| Crystal | Symmetry | Case | Theory | Result | expt. |
|---|---|---|---|---|---|
| Sb₂TeSe₂ | R3m | - | diffusion Monte Carlo on cohesion (with LDA's fixed nodes) | cohesive energy E_coh from diffusion quantum Monte Carlo 2.806 eV/atom | - |
| Mg₂InPN₄ | Pmn2₁ | - | DFT (r2SCAN) | ρ_calc 4.37 g/cm^3; E_hull (compound itself excluded from the hull) 8 meV/atom; crystal binding energy relative to isolated atoms 4.41 eV/atom | - |
| TmNiGa | Pnma | - | DFT (r2SCAN) | bulk elastic modulus 106 GPa | - |
| KNa2ScI6 | R3 | (10-14) surface | r2SCAN+rVV10 | surface energy 0.23 J/m^2 | - |
| YRu3B2 | P6/mmm | - | DFT (r2SCAN) | bulk elastic modulus 236 GPa | - |
| Sc₃P₂ | Pnma | - | DFT (r2SCAN) | modulus of rigidity (G) 64 GPa; Young's modulus of elasticity 158 GPa | - |
| hübnerite (manganese(II) tungstate) | - | - | DFT (r2SCAN) | maximum on-site magnetic moment 4.08 μ_B; magnetic polarization J 0.00 T; energy gain of the FM state over the most stable alternative spin configuration -22 meV per magnetic atom | ordered moment 4.6 μB (for Mn, at a low temperature, by neutron powder diffraction, on a polycrystal) |
| SrCaP₂ | P-62m | - | the RPA on the bulk modulus (on r2SCAN's orbitals) | bulk modulus in the random-phase approximation 54.4 GPa | - |
| LiAu₂Cd (213) surface | I-4m2 | - | DFT (r2SCAN) | surface energy 0.84 J/m^2 | - |
| ZrTa3N6 | P21/m | - | DFT (r2SCAN) | net magnetization 0.00 μB per atom | - |
| NbNi₅ | F-43m | - | DFT (r2SCAN) | ΔEf -0.18 eV/atom | - |
| Cs₂KMnF₆ | I4/mmm | - | r2SCAN+U | ρ_calc 4.26 g/cm^3; E_hull (compound itself excluded from the hull) -27 meV/atom | density 4.25 g/cm³ (powder, X-ray diffraction) |